{"formula": "Al2In2P3Sb", "sg": "#25", "xc": "DFT-PBEsol", "energy of formation [eV/atom]": -0.27}
{"formula": "SnCoLa2", "sg": "#160", "case": "(11-20)-plane biaxial strain: +1.6%", "xc": "DFT-PBEsol", "remark": "without LO-TO splitting", "top optical phonon [cm-1]": 191}
{"formula": "In4GeSb2S", "sg": "#121", "xc": "PET-MAD-S 1.6+D3(BJ) (machine-learned potential)", "shear modulus (Hill average) [GPa]": 18.85, "Young's modulus (Hill average) [GPa]": 50.09, "elastic constant C11 [GPa]": 63.03, "elastic constant C12 [GPa]": 40.83, "elastic constant C13 [GPa]": 40.79, "elastic constant C33 [GPa]": 67.64}
{"formula": "TaNbN2", "sg": "Pmm2", "xc": "TM", "volume [Å³/atom]": 10.8}
{"formula": "hcp magnesium metal", "case": "under uniaxial strain of -2.4% in the [11-20] direction", "experiment": "unstrained Mg (P63/mmc): volume = 23.79 Å³/atom (diffraction)", "xc": "CHGNet 0.3.0 (machine-learned potential)", "volume [Å³/atom]": 22.7}
{"formula": "Mo6Ta", "sg": "#166", "case": "(0001)-plane biaxial strain: +1%", "xc": "MACE-MPA-0 (machine-learned potential)", "energy relative to the unstrained cell [meV/atom]": 3.552, "mean in-plane stress, positive in tension [GPa]": 3.512}
{"formula": "Pt5Zn3", "sg": "R-3m", "xc": "r2SCAN+D3(BJ)", "volume [Å³/atom]": 14.4}
{"formula": "Pb4MgSe5", "sg": "#71", "xc": "PET-MAD-S 1.6 (machine-learned potential)", "shear modulus (Hill average) [GPa]": 21.73, "Young's modulus (Hill average) [GPa]": 56.86, "highest zone-centre vibration of the computed cell [cm⁻¹]": 218.2, "Poisson's ratio (Hill average)": 0.308, "longitudinal speed of sound in a polycrystal [km/s]": 3.246, "transverse speed of sound in a polycrystal [km/s]": 1.709}
{"formula": "Cu4Pd3Zn", "sg": "#229", "xc": "PET-OMat-S (machine-learned potential)", "remark": "doubtful: the cell and its end members may not have kept one structure", "energy of mixing from PdCu and ZnCu in the Pm-3m structure [meV/atom]": -39.63}
{"formula": "Tl3ClBr2", "sg": "#164", "xc": "MACE-MPA-0 (machine-learned potential)", "elastic constant C44 [GPa]": 10.72, "Poisson's ratio (Hill average)": 0.360, "longitudinal speed of sound in a polycrystal [km/s]": 2.070, "transverse speed of sound in a polycrystal [km/s]": 0.969, "elastic Debye temperature [K]": 97.06}
{"formula": "WZn2Ga", "sg": "P4/mmm", "xc": "DFT-PBEsol", "bulk modulus [GPa]": 163}
{"formula": "Al4Ni5Hf", "sg": "#123", "xc": "MACE-MPA-0 (machine-learned potential)", "lowest optical phonon at the zone centre (negative if imaginary) [cm⁻¹]": 67.00}
{"formula": "LiAu", "sg": "#198", "xc": "HSE12", "density of states within about 0.2 eV of the Fermi level [states/eV per atom]": 0.202}
{"formula": "double perovskite MgBa2TeO6", "xc": "rSCAN", "volume [Å³/atom]": 13.4}
{"formula": "PtTa3B4", "sg": "#47", "xc": "vdW-DF-cx", "density of states within about 0.2 eV of the Fermi level [states/eV per atom]": 0.398}
{"formula": "Ta2Ba2Se2OF2", "sg": "#139", "xc": "DFT-HSE06", "energy of formation [eV/atom]": -2.20}
{"formula": "orthorhombic calcium dichloride", "sg": "#58", "experiment": "band gap = 10.5 eV (single crystal, XPS and quantum yield)", "xc": "DFT-PBEsol", "calculated smallest direct gap [eV]": 5.381}
{"formula": "PbHfO4", "sg": "#47", "xc": "DFT (LDA)", "calculated band gap [eV]": 0.24}
{"formula": "Zn2AgNiSr", "sg": "#63", "xc": "r2SCAN+rVV10", "density of states within about 0.2 eV of the Fermi level [states/eV per atom]": 0.508}
{"formula": "RbAgSe", "sg": "P63/mmc", "xc": "DFT-HSE06", "density [g/cm³]": 4.964, "mean distance to the nearest neighbour [Å]": 2.976, "lattice constant a [Å]": 4.575, "lattice constant c [Å]": 10.05, "mean distance from the Se site to its 3 nearest neighbours [Å]": 2.641}
{"formula": "Al3As2Sb", "sg": "#156", "case": "(0001)-plane biaxial strain: +1%", "xc": "PBEsol+D3", "energy relative to the unstrained cell [meV/atom]": 2.179, "mean in-plane stress, positive in tension [GPa]": 1.369}
{"formula": "As3PS6", "sg": "Pm", "xc": "HSE06+D3(BJ)", "mean electron mass [m_e]": 0.29}
{"formula": "AsF4", "sg": "#1", "xc": "vdW-DF-C09", "volume [Å³/atom]": 12.5}
{"formula": "SnGeC", "sg": "#22", "xc": "DFT-HSE06", "remark": "doubtful: the cell and its end members may not have kept one structure", "energy of mixing from Ge2C and Sn2C in the I-4m2 structure [meV/atom]": 108.8}